Calculated properties

Within r2SCAN+rVV10+SOC, tetragonal AlRh2W (space group #123) is found to have a density of states within about 0.2 eV of the Fermi energy of 0.265 states/eV per atom and an average Fermi velocity of 6.762 10⁵ m/s.
Within LDA, tetragonal Pt2Ti3W (space group #123) is found to have a density of states within about 0.2 eV of the Fermi energy of 0.996 states/eV per atom.
tetragonal Fe2LaSi2 (space group #139) was studied in TM, where its density of states within about 0.2 eV of the Fermi energy equals 0.672 states/eV per atom.
Experimentally, unstrained Na (Im-3m) has a plasma energy of 5.7 eV (Drude fit to optical data), a plasma energy of 5.7 eV (by fitting optical data) and a plasma energy of 5.91 eV (from optical plasma edge, core polarisation neglected). Na (space group Im-3m) (-2.25% biaxial strain in the (111) plane, other dimensions held) was studied in PBEsol, where its density of states within about 0.2 eV of the Fermi energy equals 0.447 states/eV per atom, its average Fermi velocity equals 10.80 10⁵ m/s, its direction-averaged Drude plasma frequency equals 6.159 eV, its bare in-plane plasma frequency ω_p,ab equals 6.160 eV, its ħω_p,c equals 6.155 eV and its ⟨ρλ⟩ (orientational average) equals 13.53 10⁻¹⁶ Ω m².
Within r2SCAN-L, tetragonal Ni2PdRu (space group #123) (in the MnPdNi2 lattice) (remark: doubtful: the cells may be in different spin or electronic states, so their differences needn't come from the stated change) is found to have a density of states within about 0.2 eV of the Fermi energy of 1.365 states/eV per atom and an average Fermi velocity of 2.492 10⁵ m/s.
Within r2SCAN, omega-phase Nb is found to have a density of states within about 0.2 eV of the Fermi energy of 0.943 states/eV per atom and an average Fermi velocity of 4.706 10⁵ m/s.
Within v2-sregTM, rhombohedral CrCuSe2 (space group #160) (P = 15 GPa) is found to have a density of states within about 0.2 eV of the Fermi energy of 0.101 states/eV per atom, a spin polarization near the Fermi level of -3.32 % and a maximum site-projected spin moment of 2.848 Bohr magnetons.
Within HSE06, HfGaGe (space group Imma) is found to have a density of states within about 0.2 eV of the Fermi energy of 0.443 states/eV per atom.